Calculated properties

DFT (r2SCAN) predicts that NbPt (#10) has a reflectance at 589 nm of 59.52 %, a refractive index at 589 nm of 3.446, an extinction coefficient at 589 nm of 3.779, a refractive index at 193 nm of 1.583 and an extinction coefficient at 193 nm of 2.525. Experimentally, Hf2S (P63/mmc) has a = 3.37, c = 11.79 Å (X-ray diffraction) and a density of 11 g/cm³ (x-ray). DFT (r2SCAN) gives dihafnium sulfide (Hf$_{2}$S) (#194) a lattice constant a of 3.382 Å, a lattice constant c of 11.74 Å, a density of 11.11 g/cm³, a mean distance to the nearest neighbour of 2.627 Å, a shortest distance from S to its first shell of neighbours of 2.627 Å and a longest distance from S to its first shell of neighbours of 2.627 Å.